First-principles data

1. β-tetraphosphorus pentasulfide: r²SCAN+D4 volume 23.2 Å³ per atom [lab value: volume = 23.20 Å³/atom (diffraction)]
2. V7O13 (P-1): r²SCAN+U maximum local moment m_max 1.35 Bohr magnetons, saturation magnetisation μ_0M_s 0.52 T, absolute value of the spin polarization at E_F 100 %, E(lowest non-FM order) − E(FM) 5 meV per magnetic atom
3. Fe8Pt (I4/mmm): r2SCAN theoretical density 9.71 g/cm3, formation energy with respect to competing phases 32 meV/atom, atomization energy per atom 4.86 eV atom⁻¹, Fermi-level density of states 0.53 per eV per atom
4. tetragonal Na4OBr2 (I4/mmm): HSE06 calculated energy band gap 3.46 eV
5. Mn2Ge (P63/mmc): r2SCAN volume 14.4 Å³ per atom
6. hexagonal Hf5ZnSb3 (P63/mcm): r2SCAN theoretical density 12.08 g/cm3, formation energy with respect to competing phases -28 meV/atom, atomization energy per atom 5.15 eV atom⁻¹, Fermi-level density of states 0.41 per eV per atom
7. ScCu2Al (Fm-3m): r2SCAN ΔV/V_0 on Li insertion 116.7 %, average Li insertion potential vs. Li metal -0.28 V, mean binding energy of lithium atoms in the host's interstices -0.28 eV, inserted Li per f.u. 4, E_hull of the Li-filled phase (that phase excluded from the hull) 139 meV/atom
8. cubic LaCu3Ni4O12 (Im-3): r2SCAN theoretical density 6.68 g/cm3, formation energy with respect to competing phases -17 meV/atom, atomization energy per atom 4.71 eV atom⁻¹, Fermi-level density of states 0.17 per eV per atom